Calculated properties

perovskite samarium nickelate (space group Pnma, orthorhombic) | r²SCAN+U (remark: 4f moments left out) | maximum local magnetic moment: 1.45 μB | net magnetization: 0.21 T | ferromagnetic stabilization energy relative to the lowest competing magnetic order: 34 meV per magnetic atom
Sc4ZrAlSi4 (space group Amm2, orthorhombic) | PBE | volume: 18.6 Å^3/atom
LiWN2 (space group P6_3/mmc, hexagonal) | r2SCAN | mass per unit volume: 9.46 g/cc | ΔE vs. competing phases: 108 meV per atom | E_coh: 5.47 eV per atom | electronic density of states at the Fermi level N(E_F): 0.44 per eV per atom
CoNi2Be7 (space group P4/mmm, tetragonal) | r2SCAN | rigidity modulus: 109 GPa | elastic modulus (E): 268 GPa
Na2Ga2As2O (space group P-6m2, hexagonal) | r2SCAN | volume: 19.7 Å^3/atom
MnFePt2 (space group I4/mmm, tetragonal) | r2SCAN | ΔH_f: -0.51 eV per atom
K2NaLi(O2)2 (space group C2) | r2SCAN | volume: 14.2 Å^3/atom
La3Mg2SbO9 (space group P-3c1, trigonal) | r2SCAN | magnetic moment per atom: 0.00 μB per atom
NaFeNbO4 (space group Cm) | r²SCAN+U | ΔH_f: -2.33 eV per atom
Os4Pt5Pb (space group Cmmm) | PBE | volume: 15.9 Å^3/atom
CsNiO2 (space group C2/m, monoclinic) | r2SCAN | mass per unit volume: 4.25 g/cc | ΔE vs. competing phases: -3 meV per atom | E_coh: 4.08 eV per atom
CuScTiS4 (space group Imma, orthorhombic) | PBE | ΔH_f: -1.32 eV per atom
Cs2Ba2V3F12 (space group P-3m1, trigonal) | r²SCAN+U | magnetic moment per atom: 0.00 μB per atom
ScWO4 (space group P2_1, monoclinic) | r²SCAN+U | mass per unit volume: 7.00 g/cc | ΔE vs. competing phases: 32 meV per atom
Mn6Co13Ga4Al9 (space group R-3m, rhombohedral) | r2SCAN | volume: 12.1 Å^3/atom
In2Sn7 (space group R-3m), compare: mixture | PBEsol | V_0 (PBEsol): 26.53 Å^3/atom | PBEsol formation enthalpy ΔH_f at 0 K: 0.001 eV per atom
Li2MnF4 (space group C2/m, monoclinic) | PBE+U | calculated minimum direct band gap: 4.62 eV
PdSiS3 (space group C2/m, monoclinic) | optB86b-vdW | volume: 20.7 Å^3/atom
vanadium borate (space group P-1, triclinic) | PBE | mass per unit volume: 4.49 g/cc | ΔE vs. competing phases: 65 meV per atom | E_coh: 6.46 eV per atom
RbAcW2O8 (space group I-4, tetragonal) | HSE06 | calculated minimum direct band gap: 5.89 eV | mass per unit volume: 6.86 g/cc | ΔE vs. competing phases: 21 meV per atom
WRuB4 (space group P-6m2, hexagonal) | r2SCAN | ΔH_f: -0.31 eV per atom
Ag2NiF6 (space group P2_1/c, monoclinic) | r2SCAN | maximum local magnetic moment: 1.39 μB | net magnetization: 0.00 T | absolute spin polarisation at the Fermi level: 100 %
Fe5As4 (space group P4mm) | r2SCAN | volume: 16.4 Å^3/atom
YMnGe (space group Pnma, orthorhombic) | r2SCAN | mass per unit volume: 5.99 g/cc | E_coh: 4.45 eV per atom | electronic density of states at the Fermi level N(E_F): 0.50 per eV per atom
CaFe3O5 (space group Cmcm, orthorhombic) | r2SCAN | maximum local magnetic moment: 3.61 μB | net magnetization: 0.00 T | absolute spin polarisation at the Fermi level: 0.0 % | ferromagnetic stabilization energy relative to the lowest competing magnetic order: -114 meV per magnetic atom; vs lab value: ordered moment = 4.124 μB (for Fe, 5 K, neutron powder diffraction)
Sr3Fe2TeO9 (space group P-3c1) | r2SCAN | volume: 12.3 Å^3/atom
Ta5ZnB2 (space group I4/mcm, tetragonal) | PBE | magnetic moment per atom: 0.00 μB per atom
CuV3S6 (space group R3, rhombohedral) | r2SCAN | mass per unit volume: 3.83 g/cc | ΔE vs. competing phases: 62 meV per atom | E_coh: 4.53 eV per atom | electronic density of states at the Fermi level N(E_F): 0.17 per eV per atom
FeVReO7 (space group R3, rhombohedral) | r²SCAN+U | mass per unit volume: 3.64 g/cc
hexagonal barium titanate (space group P6_3/mmc, hexagonal) | HSE06 | volume: 13.1 Å^3/atom; vs lab value: volume = 13.21 Å³/atom (296 K, diffraction)
ZnSc2S4 (space group Fd-3m, cubic), gap: G0W0, wavelength: 480, thickness: 500 | r²SCAN+rVV10 with independent particles and G0W0's gap, at long wavelengths | n(0) (IPA): 2.47 | static birefringence Δn (IPA): 0.000
GdSi2 (space group P6/mmm) | r2SCAN | ΔH_f: -0.57 eV per atom